Computed values

At the PET-OMat-S (machine-learned potential) level, the (100) orthorhombic TiNiGe surface (Pnma) (t_film = 9.3 Å) shows a γ_surf of 1.95 J m-2.
According to DFT (r2SCAN), rhombohedral TiTaC2 (R-3m) has a DOS near EF (about ±0.2 eV) of 0.266 states/eV per atom.
At the DFT (PBE) level, monoclinic ScIn2Al2GaN6 (Cm) shows an electron band mass of 0.21 mₑ.
According to DFT (PBEsol), Sb at the vanadium position (Sb_V) in hexagonal Ca3VCAs2 (P-6m2) (on 1 of 4 sublattice sites) has an a-axis length of 3.776 angstrom, a unit-cell parameter c of 12.71 angstrom, a mean dopant-site bond length (CN = 3) of 2.533 angstrom and a per-atom volume change ΔV/V0 of 3.674 %.
At the DFT (PBEsol) level, orthorhombic Ba2SnTiO6 (Amm2) shows an electron band mass of 0.41 mₑ.
At the DFT (PBEsol) level, Zn4Te3Se (P-43m) (remark: doubtful) shows an εs of 11.5.
At the PBE0@PBE level, the (010) orthorhombic Al3AsSb2 surface (Imm2) (t_film = 6.3 Å) shows a calculated E_gap of 1.27 eV.
At the r2SCAN+D3(BJ) level, P at the Se position (P_Se) (site 1 of 3) in trigonal SnPt2Se6 (P-3m1) (on 1 of 24 sublattice sites) shows a DOS near EF (about ±0.4 eV) of 0.130 states/eV per atom.
According to DFT (PBEsol), monoclinic Sr4CuCoN4 (C2/m) has a heat of formation of -0.58 eV/atom.
At the DFT (PBEsol) level, Ga at the Zn position (Ga_Zn) (site 1 of 3) in monoclinic Hg2Zn3S2Te3 (Cm) (on 1 of 9 sublattice sites) shows an a-axis length of 7.340 angstrom, a lattice parameter b of 4.237 angstrom, a unit-cell parameter c of 17.66 angstrom, a mean dopant-site bond length (CN = 4) of 2.671 angstrom and a per-atom volume change ΔV/V0 of 0.943 %.
According to DFT (r2SCAN), the (110) cubic LiMg2Pt surface (Fm-3m) (t_film = 6.8 Å) has a work function of 3.85 eV.
At the hybrid DFT (HSE06) level, a freestanding sheet of hafnium disulfide shows a calculated E_gap of 1.98 eV.
At the hybrid DFT (HSE06) level, a freestanding sheet of monoclinic Sb2OTe2 (C2/m) (N = 2 layers) shows a calculated E_gap of 0.80 eV.
At the DFT (PBEsol) level, a neutral missing O atom (v_O) (site 1 of 6) in monoclinic In2GaAlO6 (Cm) (30-atom simulation cell, with respect to the elemental phases) shows a formation energy E_f of 3.72 eV.
According to DFT (PBE), silver (remark: doubtful) has a DOS near EF (about ±0.2 eV) of 0.260 states/eV per atom.
According to revPBE+D3(BJ), a freestanding sheet of MgSbSe3 has a conduction band minimum below the vacuum level of 5.16 eV.
According to DFT (PBEsol), monoclinic InGaSbP (Cm) has a mixing enthalpy with respect to P3m1 InGaSb2 and P3m1 InGaP2 of 3.643 meV/atom.
According to DFT (PBE), the (100) surface of HfTiO4 (C2/m) (18.3 Å film) has an average nearest-neighbor distance of 1.913 angstrom, a slab thickness between the outermost nuclei of 18.20 angstrom and a minimum nearest-neighbour distance of 1.814 angstrom.
At the WC level, rhombohedral CdZnS2 (R3m) shows a heat of formation of -0.71 eV/atom.
According to DFT (PBEsol), a (100)-oriented film of cobalt monogermanide (≈11 Å thick, Co → Pd substitution at the outermost Co sites) has a calculated E_gap of 0.00 eV.
According to DFT (PBE), NbMnP (Pnma) has a volume of 13.1 Å³/atom.
According to hybrid DFT (HSE06), the (11-20) rhombohedral YLuSe2F2 surface (R-3m) (t_film = 4.0 Å) has an ionization energy of 6.97 eV.
At the DFT (PBEsol) level, the (001) bcc iron surface (t_film = 7.1 Å) shows a work function of 3.94 eV. In experiments on it, the work function is 4.4 eV ((001) face, approximate value).
At the rVV10 level, a freestanding sheet of monoclinic SnGeSb4Te8 (Cm) (N = 2 layers) (remark: doubtful) shows a work function of 4.48 eV.
According to PBE+D4, the (11-20) surface of SrMg2Bi2 (P-3m1) (4.8 Å film) has a calculated E_gap of 1.38 eV.
According to LAK, Pt substituting for Pd in BePdF6 (R-3) (1 in 4) (remark: doubtful: it includes the strain energy of another functional's geometry) has a ΔE_sub of -0.52 eV.
At the DFT (PBEsol) level, a neutral missing As atom (v_As) in wurtzite aluminum arsenide (supercell of 72 atoms) shows a calculated maximum bandgap in the neighbourhood of the Fermi energy of 0.652 eV and a calculated occupied-unoccupied gap of 0.000 eV. When undoped AlAs (F-43m) is measured, the band gap is 2.16 eV.
According to DFT (PBE), tetragonal Ti2FeCo (P4/mmm) has a calculated E_gap of 0.00 eV.
According to DFT (PBEsol), the (311) surface of ThB6 (Pm-3m) (6.2 Å film) has a γ_surf of 2.45 J m-2.
According to HSE06@PBE, the (110) theta-alumina surface (t_film = 8.6 Å) has a calculated E_gap of 4.95 eV. Measurements on bulk Al2O3 (θ, C2/m) find a band gap of 7.4 eV.
At the DFT (r2SCAN) level, the (100) tetragonal SrCu2Sb2 surface (P4/nmm) (t_film = 4.5 Å) shows a DOS near EF (about ±0.2 eV) of 0.378 states/eV per atom.
According to LAK, a neutral missing Y atom (v_Y) in rock-salt yttrium antimonide (Fm-3m) (supercell of 32 atoms) has a DOS near EF (about ±0.4 eV) of 0.249 states/eV per atom.